| Compound | Space group | Case | Functional | Remark | Result | measured |
|---|---|---|---|---|---|---|
| SnGeO4 | Cmmm | (100) surface, 6.5 Å film | GGA-PBE | - | electron affinity 6.94 eV | - |
| α-Zr | P63/mmc, #194 | (10-11) surface, film 4.9 angstroms in thickness | GGA-PBE | doubtful: the cells may differ in a second way, such as a distortion that only some of them made, so their differences needn't come from the stated change | density of states within about 0.2 eV of the Fermi level 1.339 states/eV per atom | - |
| ordered W0.5Mo0.5S2 | Pm, #6 | two-dimensional (2D) nanosheet, 2L | PET-OMAD-S+D3(BJ) (machine-learned potential) | - | cleavage energy 0.93 J/m2 | - |
| GeSiO4 | P21/c | (010) surface, 8.6 Å film | GGA-PBEsol | - | mean distance to the nearest neighbour 1.763 Å; distance between the film's outermost nuclei 8.354 Å; shortest distance between two atoms 1.705 Å | - |
| Na4SeSO8 | F222, #22 | - | GGA-PBE | doubtful | hole mass (harmonic mean over directions) 5.601 m_e | - |
| Co9Cu | Amm2 | - | MACE-MPA-0 (machine-learned potential) | - | formation energy 0.04 eV/atom | - |
| zircon-type VLuO4 | - | - | GGA-PBEsol | - | theoretical band gap 2.91 eV | band gap 3.76 eV (optical absorption) |
| Zn2CdTeSe2 | P3m1, #156 | - | GGA-PBE | - | electron effective mass 0.06 m_e | - |
| L10 PtCo | - | (110) surface, film 5.6 angstroms in thickness | GGA-PBEsol | - | density of states within about 0.2 eV of the Fermi level 1.724 states/eV per atom; largest spin moment on one atom 2.028 μB | - |
| CdI2-type MgBr2 | P-3m1, #164 | two-dimensional (2D) nanosheet, 1L | r2SCAN+D3(BJ) | - | electron affinity 1.98 eV | - |
| SnPdAg2 | Pmmn, #59 | (100) surface, film 7.0 angstroms in thickness | GGA-PBE | doubtful: it includes the strain energy of another functional's geometry | surface energy 0.58 J/m2 | - |
| WP | I41md | Se substituting for P, 1 in 18 | GGA-PBE | doubtful: it includes the strain energy of another functional's geometry | substitution energy 2.13 eV | - |
| TaAl12 | - | (001) film, about 8 Å thick, with Ti for the outermost Al | GGA-PBE | - | mean distance to the nearest neighbour 2.706 Å; height between the outermost atoms 6.788 Å; distance from a replaced site to the nearest atom of the rest of the film 2.686 Å | - |
| AlCl3 | C2/m, #12 | two-dimensional (2D) nanosheet, 3L | TPSS | - | electron affinity 2.30 eV | - |
| RuPbO4 | P-421m, #113 | - | MACE-MPA-0 (machine-learned potential) | - | elastic constant C44 9.42 GPa | - |
| NiIrSi2 | Pmc21, #26 | - | PET-OMat-S (machine-learned potential) | - | bulk modulus 186 GPa | - |